ordered ZnTe0.5S0.5 [Cm] by HSE06 -> calculated minimum vertical gap between the valence and conduction bands 2.16 eV
Sr3Zr2O7 [Ccce] by HSE06 -> calculated minimum vertical gap between the valence and conduction bands 5.50 eV
silver chromium thiophosphate [C2/c] by HSE06 -> calculated minimum vertical gap between the valence and conduction bands 1.88 eV; vs measured: AgCrP2S6 (P2/c): optical gap 1.32 eV (300 K, absorption onset from transmission and reflection)
BiMn2O6 [P-31m] by HSE06 -> calculated minimum vertical gap between the valence and conduction bands 1.85 eV, theoretical density 6.97 g/cm3, energy relative to competing phases 19 meV per atom